Computed values

MoReTe4 (#187) / rev-vdW-DF2 / volume 25.5 Å³/atom
LiYSe2 (#166) / PBEsol / hole mass (harmonic mean over directions) 0.582 m_e
SnSi5C6 (P3m1) / optB86b-vdW (remark: doubtful: it includes the strain energy of another functional's geometry) / formation energy -0.02 eV/atom
ordered Sn0.25Si0.25Ge0.5 (#157), biaxially strained by -1.5% in the (0001) plane / PBEsol / volume 24.2 Å³/atom
Ir2TlSi2 (#164) / PBEsol (remark: doubtful) / lattice constant c 4.830 Å
TiNi4As2 (#136), -1.5% uniaxial deformation along [110] / MACE-MPA-0 (machine-learned potential) / volume 13.0 Å³/atom
ordered SrHf0.5Zr0.5O3 (#123) / LDA / calculated band gap 3.36 eV
TiSnS4 (#164), biaxially strained by -2.4% in the (0001) plane / r2SCAN+rVV10 / calculated band gap 0.34 eV
Ca2VN3 (#15) / HSE06 / calculated smallest direct gap 2.877 eV
Sc5InN6 (P2/m), +1% uniaxial strain along [010] / MACE-MPA-0 (machine-learned potential) (remark: without LO-TO splitting) / highest zone-center phonon frequency 621 cm-1
Hf2CN (Pmmn), -1.6% biaxial strain in the (100) plane / PET-MAD-S 1.6 (machine-learned potential) / energy relative to the unstrained cell 9.514 meV/atom / mean in-plane stress, positive in tension -8.071 GPa
BePbSeS (#25) / LDA / formation energy -0.46 eV/atom
NiCuIn (#156) / SevenNet-l3i5 (machine-learned potential) / formation energy -0.02 eV/atom
ordered Ge1.5Si1.5N4 (#6), +0.75% uniaxial deformation along [100] / PBEsol / lattice constant a 7.881 Å / lattice constant b 2.993 Å / lattice constant c 7.843 Å / density 4.299 g/cm³ / mean distance to the nearest neighbour 1.771 Å / shortest distance from N to its first shell of neighbours 1.737 Å
BaCa2PbO (#123), biaxially strained by +1% in the (100) plane / HSE06 / calculated band gap 0.00 eV
ordered Ta0.5Nb0.5SiC2 (#156), 20% unlike-species pairs, P3m1 ordering / PET-OMat-S (machine-learned potential) / energy relative to the P3m1 order with 40% unlike pairs -84.96 meV/atom
Fe9CoPd2 (#123), biaxially strained by +1.5% in the (001) plane / PET-OMat-S (machine-learned potential) / energy relative to the unstrained cell 1.552 meV/atom / mean in-plane stress, positive in tension 1.339 GPa
CaGe2 (#139) / PBE (remark: doubtful: it includes the strain energy of another functional's geometry) / energy relative to the P63mc structure 185.5 meV/atom
ScYAlN3 (P3m1) / PBEsol / formation energy -1.39 eV/atom
hexagonal GeO2 / PET-OMAD-S (machine-learned potential) / volume 13.6 Å³/atom; vs experiment: volume = 13.53 Å³/atom (diffraction)
GaAl2P3 (#36), 56% unlike-species pairs, Cmc21 ordering / GFN1-xTB (tight binding) / volume 21.8 Å³/atom
ordered Hf0.25Ti0.75O2 (#21), +1.5% uniaxial deformation along [100] / SevenNet-l3i5 (machine-learned potential) / volume 12.4 Å³/atom
Li2Cd4PtNi (#166) / PET-OMat-S (machine-learned potential) / volume 16.9 Å³/atom
Pb2CGe (P3m1) / PBE / volume 25.9 Å³/atom
CsW2CrO7 (P21) / r2SCAN / largest spin moment on one atom 3.730 μB
ordered Mg0.5Zn0.5Cl2 (#115), -1% uniaxial deformation along [110] / r2SCAN+D3(BJ) / mean electron effective mass 0.45 m_e
Na3VAs2Cl2 (#42), keeping the Na3VP2Cl2 lattice / PBE / mean distance to the nearest neighbour 2.443 Å / mean distance from the As site to its first shell of neighbours 2.227 Å
Cd5Zn2SSe6 (#160), biaxially strained by +1.5% in the (10-10) plane / PBEsol / strain normal to the (10-10) plane -1.557 %
In6Se7 (#11), -1.6% uniaxial deformation along [010] / PET-OMat-S (machine-learned potential) / volume 27.0 Å³/atom; vs experiment: unstrained In6Se7 (P21): volume = 25.55 Å³/atom (diffraction)
C (#227) / LDA / volume 5.5 Å³/atom; vs experiment: volume = 5.67 Å³/atom (313 K, diffraction)
ZrN (#194) / LAK / density of states within about 0.2 eV of the Fermi level 0.272 states/eV per atom / mean Fermi velocity 4.517 10⁵ m/s
InN, biaxially strained by -3% in the (10-10) plane / AM05 / energy relative to the unstrained cell 17.56 meV/atom / mean in-plane stress, positive in tension -5.970 GPa